Crystal  Symmetry  System  Theory  Result  expt.
paraelectric lithium niobate  -  at 16 GPa  DFT-PBEsol  lattice constant a 5.046 Å; lattice constant c 13.22 Å; density 5.054 g/cm³; mean distance to the nearest neighbour 1.869 Å; shortest distance from Li to its first shell of neighbours 1.850 Å; longest distance from Li to its first shell of neighbours 1.850 Å  LiNbO3 (R-3c) at ambient pressure: a = 5.138, c = 13.499 Å (diffraction); LiNbO3 (R3c) at ambient pressure: density = 4700 kg/m³ (single crystal, trigonal 3m)
tetragonal Al2YScO6  P4/mmm, no. 123  -  DFT-PBE  density 4.732 g/cm³; mean distance to the nearest neighbour 1.984 Å; lattice constant a 3.680 Å; lattice constant c 7.357 Å; mean distance from the Sc site to its 12 nearest neighbours 2.587 Å  -